Calculated properties

formula & space group & case & measured & method & volume [A^3/atom] \\
\hline
ZnCuO2 & #99 & - & - & DFT (LDA) & 11 \\
cubic cadmium fluoride & - & - & volume = 13.03 Å³/atom (diffraction) & RPBE & 14 \\
rhombohedral Al4C3 & R-3m & -1.6% biaxial strain in the (0001) plane & unstrained Al4C3 (R-3m): volume = 11.42 Å³/atom (diffraction) & DFT-PBE & 11 \\
NbTaP2 & #25 & Pmm2 chemical order, 25% hetero-pairs & - & DFT-r2SCAN & 16 \\
Nb2TaCN2 & #44 & biaxially strained by +1% in the (010) plane & - & DFT-PBE & 11 \\
VTiHfN3 & #156 & biaxially strained by +0.8% in the (10-10) plane & - & AM05 & 10 \\
CoSbO4 & #119 & biaxially strained by +1.6% in the (100) plane & - & DFT-PBEsol & 12 \\
MgCu2-type Al2Sr & #227 & - & - & DFT-r2SCAN & 24 \\
BaSrNb2O6 & P4/mmm & - & - & DFT-PBE & 14 \\
MnFe5Se6 & P-3m1 & +2.4% biaxial strain in the (0001) plane & - & MACE-MPA-0 (machine-learned potential) & 17 \\
MnIr & #12 & - & MnIr (P4/mmm): volume = 13.53 Å³/atom (diffraction) & PET-OMat-S (machine-learned potential) & 13 \\
In4PN3 & #215 & - & - & DFT-PBE & 18 \\